First-principles data

With LAK, we obtain for Cd4S2TeSe (I-4m2) a calculated E_gap of 0.0 eV.

With MS-B86bl, we obtain for Zr3CN (R32) (remark: doubtful: it includes the strain energy of another functional's geometry) an E_form of -1.0 eV atom⁻¹.

With r2SCAN, we obtain for Ga5P3Sb2 (I-4m2) a polycrystalline shear wave velocity of 3.037 km/s and an elastic Debye temperature θ_D of 350.3 K.

With PBEsol+SOC, we obtain for AuCu (I4_1/amd) a density of states within about 0.2 eV of the Fermi energy of 0.296 states/eV per atom.

With PBEsol+DMFT, we obtain for Pd7Cu (Fm-3m) a maximum PM-phase persistent d-shell moment of 0.119 μ_B, a largest instantaneous d-shell moment m_inst of 0.708 μ_B and a m*/m_band of 1.207.

With HSE06, we obtain for W4Nb3Mo (Cm) (+1.5% biaxial (001) strain at constant perpendicular cell length) a calculated E_gap of 0.0 eV.

With vdW-DF3-opt2, we obtain for wurtzite-stannite Cu2HgGeS4 (Pmn2_1) (remark: doubtful: it includes the strain energy of another functional's geometry) an E_form of -0.4 eV atom⁻¹.

With PBE0, we obtain for Ba2MnTeO6 (Fm-3m) (+1.5% biaxial strain parallel to (001)) (remark: not the ground state) a V/N of 14 Å³/atom. Experiment gives unstrained Ba2MnTeO6 (Fm-3m) a volume of 13.84 Å³/atom (100 K, diffraction).

Calculations on delafossite AgAlO2 (R-3m) with r2SCAN yield a V/N of 11 Å³/atom. As measured, AgAlO2 (P63/mmc) has a volume of 11.09 Å³/atom (diffraction).

With LDA+SOC, we obtain for Ti3Ir2Si3 (P-62m) a density of states within about 0.2 eV of the Fermi energy of 0.721 states/eV per atom.

Calculations on Ir4Bi4TeSe3 (R3) with r2SCAN yield a lowest zone-center optical phonon frequency (negative if imaginary) of 80.33 cm⁻¹.

Calculations on Ca3Ga2O6 (I4/mmm) (under 9 GPa) with r2SCAN+D3(BJ)-ATM yield a calculated lowest direct band-gap energy E_dir of 3.499 eV.